First-principles data

r2SCAN+rVV10 run on Cu2MgSiS4 (space group Pc, no. 7) finished: V/N = 18.5 A^3/atom; vs experiment: Cu2MgSiS4 (Pmn21): volume 18.83 Å³/atom (293 K, diffraction)